C4H12Al2B12Cl12 (space group P2_1/c, No. 14), external pressure of 3 GPa; HSE06+D3; lattice constant a 8.487 Å; lattice constant b 9.797 Å; lattice constant c 13.23 Å; density 2.033 g/cm³; mean distance to the nearest neighbour 1.513 Å; shortest distance from B to its first shell of neighbours 1.733 Å [expt.: C4H12Al2B12Cl12 (P21/c): a = 8.907, b = 10.447, c = 14.033 Å (single crystal, 100 K, single-crystal X-ray diffraction, on the paper's own axes)]
Sr3Ca3As4P2 (space group P-62m, No. 189); r2SCAN meta-GGA; lattice constant a 7.986 Å; lattice constant c 6.079 Å; density 3.683 g/cm³; mean distance to the nearest neighbour 2.739 Å
CN (space group Pnnm, No. 58); HSE06 hybrid DFT; lattice constant a 3.916 Å; lattice constant b 5.263 Å; lattice constant c 2.360 Å; density 3.554 g/cm³; mean distance to the nearest neighbour 1.424 Å [expt.: a = 3.935 Å (single crystal, synchrotron single-crystal XRD, on the paper's own axes)]
CdHfF6 (space group R-3, No. 148); DFT (PBEsol); lattice constant a 5.927 Å; lattice constant c 14.60 Å; density 4.542 g/cm³; mean distance to the nearest neighbour 2.030 Å
GdAgOSe (space group P4/nmm, No. 129); DFT (PBEsol); lattice constant a 3.945 Å; lattice constant c 9.186 Å; density 8.363 g/cm³; mean distance to the nearest neighbour 2.506 Å
Hf2Co6C (space group Fm-3m), spins ferromagnetic; DFT (PBEsol); lattice constant a 7.397 Å; density 11.86 g/cm³; mean distance to the nearest neighbour 2.048 Å
rock-salt HgSe (space group Fm-3m), at 6 GPa; r2SCAN meta-GGA; lattice constant a 5.609 Å; density 10.52 g/cm³; mean distance to the nearest neighbour 2.804 Å; shortest distance from Se to its first shell of neighbours 2.804 Å; longest distance from Se to its first shell of neighbours 2.804 Å; change in volume -7.184 % [expt.: HgSe (sphalerite, F-43m) at ambient pressure: density 8.25 g/cm³]
HfZrN2 (space group P-6m2, No. 187); r2SCAN meta-GGA; lattice constant a 3.164 Å; lattice constant c 5.459 Å; density 10.44 g/cm³; mean distance to the nearest neighbour 2.274 Å
Na2TlInBr4 (space group P2/m, No. 10), ordered P2/m structure with 46% unlike-atom pairs; DFT (PBEsol); lattice constant a 7.526 Å; lattice constant b 4.345 Å; lattice constant c 7.837 Å; density 4.684 g/cm³; mean distance to the nearest neighbour 3.057 Å
Si2CGe (space group Pmc2_1, No. 26), (100) biaxial strain, ε = -0.5%; r2SCAN meta-GGA; lattice constant a 3.447 Å; lattice constant b 6.062 Å; lattice constant c 5.695 Å; density 3.930 g/cm³; mean distance to the nearest neighbour 2.031 Å; shortest distance from C to its first shell of neighbours 1.910 Å
Hf5Au3 (space group P4/mmm); r2SCAN meta-GGA; lattice constant a 3.231 Å; lattice constant c 15.25 Å; density 15.47 g/cm³; mean distance to the nearest neighbour 2.935 Å; shortest distance from Hf to its first shell of neighbours 2.907 Å; longest distance from Hf to its first shell of neighbours 3.231 Å
ZrIr2Si (space group Cmcm); r2SCAN meta-GGA; lattice constant a 3.728 Å; lattice constant b 9.657 Å; lattice constant c 6.913 Å; density 13.45 g/cm³; mean distance to the nearest neighbour 2.511 Å; shortest distance from Zr to its first shell of neighbours 2.731 Å
NbMnAl (space group P6_3/mmc, No. 194), ferromagnetic order; DFT (PBEsol); lattice constant a 4.392 Å; lattice constant c 5.262 Å; density 6.605 g/cm³; mean distance to the nearest neighbour 2.568 Å
BaPbTa2O6 (space group P4/mmm, No. 123), (001) biaxial strain, ε = -2%; r2SCAN meta-GGA; lattice constant a 3.992 Å; lattice constant c 8.277 Å; density 10.10 g/cm³; mean distance to the nearest neighbour 2.176 Å; shortest distance from Ta to its first shell of neighbours 1.996 Å; longest distance from Ta to its first shell of neighbours 2.071 Å
Ge5Se7 (space group C2/m), +1% uniaxial strain along [100]; r2SCAN meta-GGA; lattice constant a 13.00 Å; lattice constant b 3.714 Å; lattice constant c 12.40 Å; density 5.186 g/cm³; mean distance to the nearest neighbour 2.557 Å; shortest distance from Ge to its first shell of neighbours 2.518 Å
SnGe5Pb2 (space group Pmm2), -0.75% uniaxial strain along [001]; r2SCAN meta-GGA; lattice constant a 4.273 Å; lattice constant b 8.694 Å; lattice constant c 6.152 Å; density 6.512 g/cm³; mean distance to the nearest neighbour 2.573 Å; shortest distance from Pb to its first shell of neighbours 2.703 Å
C16H15 (space group P-1), at 0.5 GPa; r2SCAN+D3(BJ); lattice constant a 8.126 Å; lattice constant b 8.228 Å; lattice constant c 8.816 Å; density 1.338 g/cm³; mean distance to the nearest neighbour 1.158 Å; shortest distance from C to its first shell of neighbours 1.083 Å [expt.: C16H15 (P-1): a = 8.157, b = 8.816, c = 9.173 Å (single crystal, 100 K, single-crystal X-ray diffraction, on the paper's own axes)]
Rh4Co6NiRu (space group P-1); DFT (PBEsol); lattice constant a 4.437 Å; lattice constant b 5.175 Å; lattice constant c 6.722 Å; density 10.81 g/cm³; mean distance to the nearest neighbour 2.477 Å
Zr4NiGaN2 (space group P-6m2), +1.5% biaxial strain in the (0001) plane; r2SCAN meta-GGA; lattice constant a 3.311 Å; lattice constant c 13.22 Å; density 6.896 g/cm³; mean distance to the nearest neighbour 2.417 Å; shortest distance from Ni to its first shell of neighbours 2.662 Å; longest distance from Ni to its first shell of neighbours 2.662 Å
MgCdSc3Ag (space group I4/mmm, No. 139), (110) biaxial strain, ε = -1%; r2SCAN meta-GGA; lattice constant a 4.915 Å; lattice constant c 21.16 Å; density 4.931 g/cm³; mean distance to the nearest neighbour 2.997 Å; shortest distance from Sc to its first shell of neighbours 2.959 Å; longest distance from Sc to its first shell of neighbours 3.644 Å
GeSi5 (space group P3m1, No. 156), -1.2% strain applied along the [11-20] axis; r2SCAN meta-GGA; lattice constant a 3.851 Å; lattice constant c 19.15 Å; density 2.900 g/cm³; mean distance to the nearest neighbour 2.355 Å; shortest distance from Si to its first shell of neighbours 2.348 Å; longest distance from Si to its first shell of neighbours 2.412 Å
GeBi2S2Te2 (space group Imm2, No. 44), external pressure of 6 GPa; r2SCAN meta-GGA; lattice constant a 5.581 Å; lattice constant b 5.933 Å; lattice constant c 11.35 Å; density 7.158 g/cm³; mean distance to the nearest neighbour 2.641 Å; shortest distance from Te to its first shell of neighbours 2.833 Å
In3Al2P5 (space group R-3m, No. 166); r2SCAN meta-GGA; lattice constant a 3.760 Å; lattice constant c 46.16 Å; density 4.877 g/cm³; mean distance to the nearest neighbour 2.621 Å
Y4SeTe5 (space group C2/m, No. 12), (010) biaxial strain, ε = +1.2%; r2SCAN meta-GGA; lattice constant a 19.05 Å; lattice constant b 4.281 Å; lattice constant c 8.784 Å; density 5.124 g/cm³; mean distance to the nearest neighbour 3.007 Å; shortest distance from Se to its first shell of neighbours 3.063 Å
AgPtCu2 (space group P2/c, No. 13), (001) biaxial strain, ε = +1%; r2SCAN meta-GGA; lattice constant a 4.578 Å; lattice constant b 5.632 Å; lattice constant c 4.743 Å; density 12.48 g/cm³; mean distance to the nearest neighbour 2.651 Å; shortest distance from Pt to its first shell of neighbours 2.647 Å
RuRh8 (space group I4/mmm, No. 139), (001) biaxial strain, ε = +2%; r2SCAN meta-GGA; lattice constant a 8.231 Å; lattice constant c 3.734 Å; density 12.14 g/cm³; mean distance to the nearest neighbour 2.673 Å; shortest distance from Rh to its first shell of neighbours 2.664 Å; longest distance from Rh to its first shell of neighbours 2.774 Å
PtCu6In (space group P-6m2, No. 187), external pressure of 10 GPa; r2SCAN meta-GGA; lattice constant a 5.209 Å; lattice constant c 4.225 Å; density 11.56 g/cm³; mean distance to the nearest neighbour 2.538 Å; shortest distance from Cu to its first shell of neighbours 2.483 Å; longest distance from Cu to its first shell of neighbours 2.726 Å
Co3Ga2Al (space group P4/mmm); r2SCAN meta-GGA; lattice constant a 2.839 Å; lattice constant c 8.494 Å; density 8.327 g/cm³; mean distance to the nearest neighbour 2.455 Å
corundum-type Mg4Ta2O9, (11-20) biaxial strain, ε = +1%; DFT (PBEsol); lattice constant a 5.189 Å; lattice constant c 14.15 Å; density 6.123 g/cm³; mean distance to the nearest neighbour 1.970 Å; shortest distance from O to its first shell of neighbours 1.906 Å; longest distance from O to its first shell of neighbours 2.213 Å [expt.: unstrained Mg4Ta2O9 (P-3c1): a = 5.163, c = 14.035 Å (single crystal, single-crystal X-ray diffraction)]
NbPdSi (space group Pnma, No. 62), (010) biaxial strain, ε = -2.4%; r2SCAN meta-GGA; lattice constant a 6.309 Å; lattice constant b 3.863 Å; lattice constant c 7.273 Å; density 8.520 g/cm³; mean distance to the nearest neighbour 2.470 Å; shortest distance from Pd to its first shell of neighbours 2.390 Å [expt.: NbPdSi (Pnma): a = 6.43, b = 3.767, c = 7.444 Å (Guinier powder X-ray diffraction, on the paper's own axes)]
CuAl2O4 (space group Fd-3m, No. 227); r2SCAN meta-GGA; lattice constant a 8.072 Å; density 4.585 g/cm³; mean distance to the nearest neighbour 1.914 Å; shortest distance from Al to its first shell of neighbours 1.908 Å; longest distance from Al to its first shell of neighbours 1.908 Å [expt.: a = 8.09 Å (H1_1 (spinel type), diffraction), density 4.625 g/cm³ (spinel, X-ray density)]
SrCa2Te3 (space group C2/m, No. 12), Immm configuration; HSE06 hybrid DFT; lattice constant a 4.583 Å; lattice constant b 6.506 Å; lattice constant c 13.76 Å; density 4.456 g/cm³; mean distance to the nearest neighbour 3.204 Å